Benchmark for double perovskite Sr2YbNbO6

Static dielectric constant. In the lab it is 31 (ceramic, microwave frequency). Calculations give 27.6 with HSE06+D3, 31.5 with PBE0, 33.5 with B3LYP and 31.8 with HSE06.

Volume. Experiment gives 13.83 Å³/atom (295 K, diffraction). Calculations give 13.24 Å³/atom with LDA, 13.91 Å³/atom with revPBE+D3, 13.83 Å³/atom with r2SCAN, 13.74 Å³/atom with r²SCAN+D4, 13.43 Å³/atom with HSE06+D3, 13.65 Å³/atom with r²SCAN0, 13.78 Å³/atom with PBE0, 13.75 Å³/atom with r²SCANh, 14.57 Å³/atom with BLYP, 14.14 Å³/atom with B3LYP, 14.16 Å³/atom with PBE, 13.64 Å³/atom with PBEsol, 13.79 Å³/atom with HSE06 and 14.58 Å³/atom with RPBE.